Task: estimate the GLLB-SC result for monoclinic ordered Ge₀.₂₅Si₀.₇₅O₂ [C2] (-0.5% uniaxial deformation along [010]).
Answer: mean electron mass 0.68 electron masses

Task: estimate the DFT-PBEsol result for orthorhombic Ni₃Fe [Pmmn].
Answer: density 9.111 g/cm³, mean distance to the nearest neighbour 2.450 Å, lattice constant a 3.996 Å, lattice constant b 4.936 Å, lattice constant c 4.286 Å and shortest distance from Ni to another atom 2.447 Å

Q: What does LDA (VWN) give for perovskite zinc metagermanate [Pnma]?
A: The calculated smallest direct gap is 2.003 eV.

Task: estimate the PBE+D3(BJ) result for trigonal ordered Zr₀.₅Ti₀.₅S₂ [P-3m1] ((0001) plane strained biaxially by +1%).
Answer: energy relative to the unstrained cell 1.565 meV/atom and mean in-plane stress, positive in tension 1.611 GPa

Task: estimate the SevenNet-0 (machine-learned potential) result for cubic NaLaTiNbO₆ [F-43m].
Answer: energy of formation -2.85 eV per atom

Task: estimate the DFT (LDA) result for trigonal SnSi₅C₆ [P3m1] (remark: doubtful: it includes the strain energy of another functional's geometry).
Answer: energy of formation -0.02 eV per atom

Task: estimate the DFT-PBEsol result for β-moly disilicide [P6₂22] ((0001) plane strained biaxially by +2.4%).
Answer: strain normal to the (0001) plane -1.344 %

Task: estimate the LAK result for hexagonal NbC (columbium carbide) [P6₃/mmc].
Answer: volume 13.7 Å³ per atom
In experiments on NbC (Fm-3m), the volume is 11.16 Å³/atom (diffraction).